First-principles data

1. monoclinic CdHg2Zn2Te5(100) surface (space group C2, monoclinic), 5.0 Å thick: PBEsol electron affinity χ 3.28 eV
2. orthorhombic Sr5Pb3F (space group Fmmm, orthorhombic), N dopant on a F site, on 1 of 4 sublattice sites: r2SCAN mean density of states in a window of roughly ±0.4 eV centred on EF 0.632 states/eV per atom
3. trigonal Mo2V2S3Te5 (space group P3m1, trigonal), neutral Te-on-S antisite defect (site 3 of 3), 36 atoms/cell: rVV10 mean density of states in a window of roughly ±0.4 eV centred on EF 0.375 states/eV per atom, DOS spin polarization near EF -18.35 %, net spin magnetic moment per cell 4.941 μB, largest local magnetic moment (spin contribution) 0.882 μB
4. orthorhombic Cu2O (space group Cmcm, orthorhombic): PBEsol V/N 12.8 Å³ per atom; vs measured: Cu2O (Pn-3m): volume 12.96 Å³/atom (diffraction)
5. orthorhombic SrO3(010) surface (space group Aea2, orthorhombic), 12.9 Å thick: r2SCAN+SOC electron affinity χ 1.83 eV
6. tetragonal MnCu3Al4(110) surface (space group P4/mmm, tetragonal), 4.1 Å thick: HSE06 mean density of states in a window of roughly ±0.2 eV centred on EF 0.241 states/eV per atom, largest local magnetic moment (spin contribution) 4.323 μB
7. trigonal BaRhBiO6 (space group P312, trigonal), neutral O vacancy defect, 27 atoms/cell: r2SCAN average outward displacement of the defect's nearest neighbors 0.201 Å, maximum host-atom displacement Δr_max 0.351 Å
8. orthorhombic Sr3Ga4(100) surface (space group Immm, orthorhombic), 10.7 Å thick: PBEsol electron work function 3.07 eV
9. orthorhombic Ta3Mo3Si8 (space group Amm2, orthorhombic): r2SCAN mean interatomic distance between tantalum and its 10 nearest neighbouring atoms 2.694 Å
10. triclinic Ba2LiAgHfS5 (space group P-1, triclinic): r2SCAN (remark: doubtful: it includes the strain energy of another functional's geometry) enthalpy of mixing ΔH_mix from the C2/m end members Ba2Li2HfS5 and Ba2Ag2HfS5 2.641 meV/atom
11. WRuO4 (space group Cmmm), neutral O vacancy (next to 2 Ru and 1 W), 24-atom cell: optB88-vdW mean density of states in a window of roughly ±0.4 eV centred on EF 0.498 states/eV per atom
12. TaMoSe4 (space group Pmma), sheet, 2 layers: OFR2 electron work function 5.46 eV
13. trigonal Mg6IrPd2 (space group P-3m1, trigonal): HSE06 (remark: doubtful: it includes the strain energy of another functional's geometry) E_form -0.48 eV per atom
14. orthorhombic HfTa5Mo6(001) surface (space group Immm, orthorhombic), 6.8 Å thick: PBEsol mean density of states in a window of roughly ±0.2 eV centred on EF 1.065 states/eV per atom
15. trigonal LiSrCrF6 (space group P312, trigonal), neutral Cr self-interstitial, 27 atoms/cell: r2SCAN net spin magnetic moment per cell 15 μB, largest local magnetic moment (spin contribution) 3.605 μB
16. monoclinic CaLaAgTe3(010) surface (space group P21/m, monoclinic), 8.7 Å thick: HSE06 calculated lowest direct bandgap 1.788 eV
17. tetragonal Ru8GeSi7 (space group P4/mmm, tetragonal): optB88-vdW mean density of states in a window of roughly ±0.4 eV centred on EF 0.176 states/eV per atom
18. triclinic MoW3Os2Te8 (space group P1, triclinic): mBEEF (remark: doubtful: it includes the strain energy of another functional's geometry) E_form -0.16 eV per atom
19. monoclinic Sc3Te2S2 (space group C2/m, monoclinic): PET-OMat-S (machine-learned potential) bulk modulus B0 55 GPa
20. orthorhombic RbAuSe(100) surface (space group Cmcm, orthorhombic), 6.8 Å thick: PBEsol electron affinity χ 2.70 eV
21. MnB4 (space group Pnnm), (010) surface, 8.0 Å film: HSE06 mean density of states in a window of roughly ±0.2 eV centred on EF 0.118 states/eV per atom, DOS spin polarization near EF 4.14 %, largest local magnetic moment (spin contribution) 2.281 μB
22. orthorhombic Pb3O4(100) surface (space group Pbam, orthorhombic), 17.0 Å thick: HISS electron affinity χ 4.33 eV
23. trigonal Pb4Sn2S3Te3 (space group P3m1, trigonal): r2SCAN cell length a 4.390 Å, lattice parameter c 21.42 Å
24. rhombohedral Ba6Pt2PdAu (space group R3, rhombohedral): PBEsol mean density of states in a window of roughly ±0.4 eV centred on EF 0.597 states/eV per atom
25. monoclinic BiRhBr6 (space group C2, monoclinic), 2D sheet, 2 layers thick: LDA (remark: doubtful) directionally averaged hole effective mass (harmonic mean) 2.098 m_0
26. RbSb (space group P21/c), S substituting for Sb (8-fold site), 1 in 16: PBEsol net spin magnetic moment per cell 1 μB, largest local magnetic moment (spin contribution) 0.219 μB
27. orthorhombic Hg5S2Te3 (space group F222, orthorhombic), Bi dopant on a Te site (site 1 of 2), on 1 of 9 sublattice sites: PBEsol substitutional energy 1.11 eV
28. orthorhombic TlI3(001) surface (space group Pnma, orthorhombic), 9.6 Å thick: PBEsol calculated bandgap energy 1.71 eV
29. rhombohedral Pd3Ni3In14 (space group R3m, rhombohedral): r2SCAN mean density of states in a window of roughly ±0.4 eV centred on EF 0.255 states/eV per atom
30. orthorhombic MgY6Ru5 (space group Immm, orthorhombic): HSE06 calculated bandgap energy 0.00 eV
31. monoclinic CaLaAgSe3 (space group P21/m, monoclinic): HSE06 calculated largest energy gap near the Fermi level 1.626 eV, calculated E_LUMO − E_HOMO 1.626 eV
32. tetragonal LaZnSi(110) surface (space group I41md, tetragonal), 7.5 Å thick: HSE06 electron work function 3.39 eV